{"formula": "Ni", "observed": "C12 = 150 GPa (10 MHz pulse-echo), C44 = 124.7 GPa (cubic, single crystal, 298 K), ordered moment = 0.6 μB (for Ni, reduced to saturation at 0 K), Poisson's ratio = 0.31 (fcc), longitudinal speed of sound = 6040 m/s, or 6.04 km/s (298 K), transverse speed of sound = 2990 m/s (polycrystal, unmagnetized)", "xc": "DFT (PBEsol)", "elastic constant C12 [GPa]": 179.5, "elastic constant C44 [GPa]": 151.1, "largest spin moment on one atom [μB]": 0.701, "Poisson's ratio (Hill average)": 0.290, "longitudinal speed of sound in a polycrystal [km/s]": 6.291, "transverse speed of sound in a polycrystal [km/s]": 3.421}
{"formula": "tetragonal CrVCN", "sg": "P4/mmm", "xc": "DFT (PBEsol)", "elastic constant C12 [GPa]": 258.0, "elastic constant C13 [GPa]": 138.7, "elastic constant C33 [GPa]": 638.7, "elastic constant C44 [GPa]": 136.9, "largest spin moment on one atom [μB]": 1.011, "Poisson's ratio (Hill average)": 0.262}
{"formula": "VPd3", "sg": "Pm-3m", "xc": "DFT (PBEsol)", "elastic constant C12 [GPa]": 168.2, "elastic constant C44 [GPa]": 127.1, "largest spin moment on one atom [μB]": 1.284, "Drude plasma energy (mean over directions) [eV]": 4.152, "resistivity times mean free path, ρλ (mean over directions) [10⁻¹⁶ Ω m²]": 8.808, "Poisson's ratio (Hill average)": 0.300}
{"formula": "Co", "sg": "Fm-3m", "observed": "C12 = 160 GPa (298 K), Poisson's ratio = 0.337 (β (fcc), 298 K); Co (hcp, P63/mmc): longitudinal speed of sound = 5798 m/s (polycrystal)", "xc": "DFT (PBEsol)", "remark": "doubtful", "elastic constant C12 [GPa]": 192.5, "Poisson's ratio (Hill average)": 0.293, "longitudinal speed of sound in a polycrystal [km/s]": 6.421}
{"formula": "tetragonal HfCrN2", "sg": "P4/mmm", "xc": "DFT (PBE)", "elastic constant C12 [GPa]": 145.6, "elastic constant C13 [GPa]": 96.94, "elastic constant C33 [GPa]": 538.4, "elastic constant C44 [GPa]": 124.0, "largest spin moment on one atom [μB]": 2.741, "Poisson's ratio (Hill average)": 0.227}
{"formula": "cubic NbCo3", "sg": "Pm-3m", "case": "in the NbRu3 lattice", "xc": "DFT (PBEsol)", "elastic constant C12 [GPa]": 60.88, "elastic constant C44 [GPa]": 80.66, "largest spin moment on one atom [μB]": 0.796, "Poisson's ratio (Hill average)": 0.223, "longitudinal speed of sound in a polycrystal [km/s]": 4.495, "transverse speed of sound in a polycrystal [km/s]": 2.686}
{"formula": "cubic HfCoSi", "sg": "F-43m", "xc": "DFT (PBEsol)", "elastic constant C12 [GPa]": 116.6, "elastic constant C44 [GPa]": 38.22, "largest spin moment on one atom [μB]": 0.414}
{"formula": "L21 Ru2FeSn", "observed": "ordered moment = 3.16 μB (for Fe, at 15 K, by neutron diffraction, on a powder)", "xc": "rev-vdW-DF2", "elastic constant C12 [GPa]": 166.7, "elastic constant C44 [GPa]": 109.1, "largest spin moment on one atom [μB]": 3.053, "Poisson's ratio (Hill average)": 0.313, "longitudinal speed of sound in a polycrystal [km/s]": 5.624, "transverse speed of sound in a polycrystal [km/s]": 2.934}
{"formula": "bcc Fe", "observed": "C12 = 136 GPa (single crystal, 300 K), C44 = 116 GPa (α, 298 K), ordered moment = 2.175 μB (α, for Fe, 300 K, spin moment), Poisson's ratio = 0.286 (300 K), longitudinal speed of sound = 5920 m/s (acoustic wave velocities), transverse speed of sound = 3.25 km/s (298 K, isotropic average from elastic moduli)", "xc": "DFT (PBE)", "elastic constant C12 [GPa]": 151.4, "elastic constant C44 [GPa]": 110.6, "largest spin moment on one atom [μB]": 2.217, "Poisson's ratio (Hill average)": 0.302, "longitudinal speed of sound in a polycrystal [km/s]": 6.191, "transverse speed of sound in a polycrystal [km/s]": 3.296}
{"formula": "trigonal VSe2", "sg": "P-3m1", "xc": "DFT-LDA", "remark": "not the ground state", "elastic constant C12 [GPa]": 35.12, "elastic constant C13 [GPa]": 23.31, "elastic constant C33 [GPa]": 43.05, "elastic constant C44 [GPa]": 19.80, "largest spin moment on one atom [μB]": 0.293, "Poisson's ratio (Hill average)": 0.221}
{"formula": "L12-ordered CoPd3", "observed": "CoPd3 (phase not stated): ordered moment = 1.92 μB (for Co, neutron diffraction)", "xc": "BLYP", "elastic constant C12 [GPa]": 122.9, "elastic constant C44 [GPa]": 67.66, "largest spin moment on one atom [μB]": 2.115, "Poisson's ratio (Hill average)": 0.352, "longitudinal speed of sound in a polycrystal [km/s]": 4.426, "transverse speed of sound in a polycrystal [km/s]": 2.113}